Crystal, Space group, System, Theory, Remark, Result, expt.
monoclinic Pt₄AlGe₃, Pm, -, DFT-HSE06, doubtful: the cell and its end members may not have kept one structure, energy of mixing from PtGe and PtAl in the Pnma structure -29.72 meV/atom, -
Mg4La2ZnHg3, Amm2, -, optB86b-vdW, doubtful: it includes the strain energy of another functional's geometry, energy of mixing from Mg2LaZn2 and Mg2LaHg2 in the I4/mmm structure -0.250 meV/atom, -
antiperovskite Lu₃AlC, -, -, SCAN+rVV10, -, density of states within about 0.2 eV of the Fermi level 0.131 states/eV per atom, -
orthorhombic Ga₂AlSb₃, C222, -, DFT-r2SCAN, -, density 5.064 g/cm³; mean distance to the nearest neighbour 2.660 Å; lattice constant a 6.149 Å; lattice constant b 18.45 Å; lattice constant c 6.149 Å; mean distance from the Sb site to its 4 nearest neighbours 2.662 Å, -
orthorhombic Cd₂STe, Pmn2₁, under 0.5 GPa pressure, DFT-HSE06, without LO-TO splitting, top optical phonon 271 cm⁻¹, -
TaNbMoPd, F-43m, -, mBEEF, -, density of states within about 0.2 eV of the Fermi level 1.076 states/eV per atom; mean Fermi velocity 3.589 10⁵ m/s, -
stannite copper manganese tin sulfide, -, -, DFT-PBEsol, -, lowest optical phonon at the zone centre (negative if imaginary) 71.54 cm⁻¹, -
Li3Co4Ni2Ge3, Imm2, -, DFT-PBEsol, -, volume 10.6 Å³ per atom, -
rhombohedral YZnNS, R3̄m, -, rVV10, -, energy of formation -0.97 eV per atom, -
AgAl3, Pmmn, -, DFT-PBEsol, -, electron-phonon coupling constant λ 0.335; electrons' mean free path at 300 K 18.80 nm, -
tetragonal SrPt₃Ga₄, P4/mmm, -, DFT-r2SCAN, -, density of states within about 0.2 eV of the Fermi level 0.414 states/eV per atom, -
Nb2Ti3Ir, R-3m, -, DFT (LDA), doubtful: it includes the strain energy of another functional's geometry, energy of formation -0.30 eV per atom, -
orthorhombic FeRhNi₄, Amm2, -, DFT (LDA), -, net moment 1.00 μB per atom, -
rhombohedral Pb₇Se₄Te₃, R3m, -, DFT-r2SCAN, doubtful, mean electron mass 0.20 electron masses, -
cubic Mg₃Sr, Fm3̄m, -, DFT-HSE06, doubtful: it includes the strain energy of another functional's geometry, energy of formation -0.02 eV per atom, -
tetragonal BaCu₂O₂, I4₁/amd, under 6 GPa pressure, DFT-PBEsol, -, volume 15.0 Å³ per atom, BaCu2O2 (I41/amd) at ambient pressure: volume 16.48 Å³/atom (diffraction)